Task: estimate the PBEsol+D3 result for trigonal Al$_6$N$_2$As$_3$Sb (space group No. 156).
Answer: formation energy -0.39 eV per atom

Q: What does SevenNet-l3i5 (machine-learned potential) give for PdF2-type MgF$_2$?
A: The volume is 10.5 Å³ per atom.
Measurements on MgF2 (P42/mnm) find a volume of 10.73 Å³/atom (diffraction).

Q: What does PBEsol give for orthorhombic PdNiGe$_2$ (space group No. 31) (-4.5% (001) biaxial strain, out-of-plane dimension fixed)?
A: The density of states within about 0.2 eV of the Fermi level is 0.269 states/eV per atom, the energy relative to the unstrained cell is 73.48 meV/atom and the mean in-plane stress, positive in tension is -19.94 GPa.

Q: What does r2SCAN give for cubic NbTiSrBaO$_6$ (space group No. 216) (in the unit cell of BaSrHfNbO$_6$)?
A: The mean distance to the nearest neighbour is 2.220 Å and the mean distance from the Ti site to its 6 nearest neighbours is 2.052 Å.

Q: What does PBE give for orthorhombic HfCuNaSe$_3$ (space group No. 62)?
A: The calculated band gap is 0.35 eV.
In the lab, HfCuNaSe3 (P21/m) shows a band gap of 1.3 eV (powder, diffuse reflectance).

Task: estimate the PBEsol result for rhombohedral Al$_3$Ga$_2$PSb$_4$ (space group No. 160) (ε$_{biax}$ = -1% in the (0001) plane).
Answer: energy relative to the unstrained cell 2.341 meV/atom and mean in-plane stress, positive in tension -1.317 GPa

Q: What does PBEsol give for PbZrO3 (space group Amm2) (+3% biaxial strain in the (100) plane)?
A: The lowest optical phonon at the zone centre (negative if imaginary) is -55.13 cm⁻¹.

Q: What does PBE give for ScTaAl2 (space group Pmn21) (-2% biaxial strain in the (001) plane)?
A: The density of states within about 0.2 eV of the Fermi level is 0.664 states/eV per atom.